Calculated properties

Formula	Symmetry	Case	Functional	Remark	Result	experimental value
cubic AuAl	Pm$\bar{3}$m	-	PET-OMAD-S (machine-learned potential)	without LO-TO splitting	maximum zone-center phonon frequency (no LO-TO splitting) 164 1/cm	-
tetragonal LuCo$_{2}$BGe	I4mm	lattice fixed to that of LaCo$_{2}$BGe	PBEsol	-	product of resistivity and electron mean free path along the c direction 8.608 10⁻¹⁶ Ω m²	-
orthorhombic NbRu$_{3}$RhAl$_{3}$	Amm2	-	MACE-MPA-0 (machine-learned potential)	-	shear modulus (VRH average) 117.4 GPa; Young's modulus (Voigt–Reuss–Hill average) 300.9 GPa; Poisson's ratio ν$_{H}$ in the Hill approximation 0.282; longitudinal sound speed in the polycrystalline material 6.774 km/s; isotropic aggregate V$_{S}$ 3.732 km/s; θ$_{D}$^el 510.3 K	-
rhombohedral NbTa$_{2}$C$_{2}$	R$\bar{3}$m	-	HSE06	-	D(E) averaged from about 0.2 eV below to about 0.2 eV above E$_{F}$ 0.235 states/eV per atom; shear modulus (VRH average) 190.0 GPa; Young's modulus (Voigt–Reuss–Hill average) 467.9 GPa; c$_{11}$ 556.7 GPa; c$_{12}$ 126.6 GPa; c$_{13}$ 176.6 GPa	-
hexagonal CsPbCO$_{3}$F	P$\bar{6}$m2	(0001) plane strained biaxially by +1.5%	r2SCAN	-	atomic volume 18.4 Å³ per atom	unstrained CsPbCO3F (P-6m2): volume 18.35 Å³/atom (293 K, diffraction)
orthorhombic InSbS$_{3}$	Cmc2$_{1}$	-	r2SCAN+D3(BJ)	-	longest center-to-vertex distance in the S coordination polyhedron 2.999 angstrom	-
orthorhombic scandium(III) selenide (Sc$_{2}$Se$_{3}$)	Immm	-	r2SCAN	-	E$_{form}$ -1.96 eV/atom	-
monoclinic Cs$_{2}$Cd$_{2}$BrCl$_{5}$	Cm	-	LDA	-	theoretical E$_{gap}$ 2.75 eV	-